* CaI$_{3}$Tl in Cmcm: vdW-DF-cx volume 38.4 Å3/atom
* H$_{3}$O$_{12}$U$_{3}$W in R3: r²SCAN+U shear elastic modulus 39.9 GPa, E 99.4 GPa
* Li$_{5}$N$_{4}$Re in Pmmn: HSE06 hybrid DFT calculated E$_{g}$ (direct) 4.08 eV
* GdOs$_{5}$Ta$_{4}$ in P2/m: r2SCAN meta-GGA volume 16.8 Å3/atom
* γ-Bi$_{2}$MoO$_{6}$: r2SCAN meta-GGA volume 13.9 Å3/atom [measured: volume = 13.59 Å³/atom (diffraction)]
* vacancy-ordered double perovskite Br$_{6}$Cs$_{2}$W in Fm$\bar{3}$m: DFT (PBE) formation energy from the elements -1.12 eV per atom [measured: formation enthalpy = -1132 kJ/mol (single crystal, 298 K)]
* B$_{2}$Mo$_{3}$ in P4/mbm: r2SCAN meta-GGA shear elastic modulus 183 GPa, E 461 GPa
* CsScSe2 in R-3m: r2SCAN meta-GGA volume 29.3 Å3/atom
* K$_{4}$O$_{4}$Th in C2/m: r2SCAN meta-GGA net magnetization 0.00 μ_B/atom
* HfO$_{6}$Sr$_{2}$Zr in P2$_{1}$/c: r2SCAN meta-GGA volume 13.8 Å3/atom
* Ac2ThO4I2 in I4/mmm: r²SCAN+rVV10 density ρ 7.93 g/cm^3, ΔE vs. competing phases 42 meV per atom, cohesive energy (E$_{coh}$) 6.59 eV per atom
* Be$_{11}$C$_{4}$N$_{2}$ in P$\bar{4}$m2: HSE06 hybrid DFT calculated band-gap energy 2.36 eV
* FeCo3Ga in R3m: r2SCAN meta-GGA formation energy from the elements -0.14 eV per atom
* AgLa$_{2}$MnO$_{6}$ in P2$_{1}$/c: DFT (PBE) net magnetization 0.20 μ_B/atom
* Ge$_{2}$O$_{8}$Pb$_{2}$Th in P3: HSE06 hybrid DFT calculated E$_{g}$ (direct) 3.96 eV
* CrO$_{6}$Rb$_{3}$Sc$_{2}$ in C2/m, compare: mixture: DFT (PBE) bandgap (GGA-PBE) 1.68 eV
* Mg$_{2}$O$_{7}$STe in P1: r2SCAN meta-GGA formation energy from the elements -1.96 eV per atom
* 3R-CNb$_{2}$S$_{2}$: r²SCAN+rVV10 density ρ 5.44 g/cm^3, ΔE vs. competing phases 36 meV per atom, cohesive energy (E$_{coh}$) 6.53 eV per atom, DOS at E$_{F}$ 0.31 per eV per atom
* NaBi(IO3)4 in P1: DFT (PBE) net magnetization 0.00 μ_B/atom
* Be$_{4}$F$_{6}$O in C2: DD-r²SCANH E$_{g}$^dir − E$_{g}$ (DD-r2SCANH) 0.00 eV
* PtSnY in P$\bar{6}$2m, ion: Y, by: vacancy, directions: 1: a learned potential (on structures that it relaxed and DFT didn't) diffusion barrier of yttrium vacancies along the easiest route, computed with a machine-learning force field (MLFF) 2.47 eV
* CrH$_{2}$IO$_{6}$ in P1: r2SCAN meta-GGA net magnetization 0.00 μ_B/atom
* AlNiSi in P4/nmm: r2SCAN meta-GGA density ρ 4.56 g/cm^3, cohesive energy (E$_{coh}$) 4.78 eV per atom, DOS at E$_{F}$ 0.31 per eV per atom
* ordered CsBr$_{0.3}$Cl$_{0.7}$ in Cmmm: DFT (PBE) volume 80.7 Å3/atom
* AgF$_{6}$Ni$_{2}$ in P2$_{1}$/c: r²SCAN+rVV10 calculated E$_{g}$ (direct) 0.26 eV
* MgP$_{2}$ in P2$_{1}$/c: HSE06 hybrid DFT calculated band-gap energy 1.65 eV
* CrO$_{4}$Ru in Cmmm: r2SCAN meta-GGA volume 10.1 Å3/atom
* CrMnN$_{4}$Sc$_{2}$ in C2: HSE06+D3 volume 9.9 Å3/atom
* Cl$_{12}$Hg$_{3}$Nb$_{2}$S$_{2}$ in R$\bar{3}$m: DFT (PBE) net magnetization 0.00 μ_B/atom
* NH4VCl3 in C2221: r²SCAN+rVV10 volume 13.2 Å3/atom
* Al$_{2}$S$_{3}$ in R$\bar{3}$c: r2SCAN meta-GGA calculated band-gap energy 2.88 eV [measured: Al2S3 (P61): band gap = 4.1 eV]
* Hg$_{2}$MnPt$_{3}$Se$_{6}$ in P$\bar{3}$m1: r2SCAN meta-GGA formation energy from the elements -0.49 eV per atom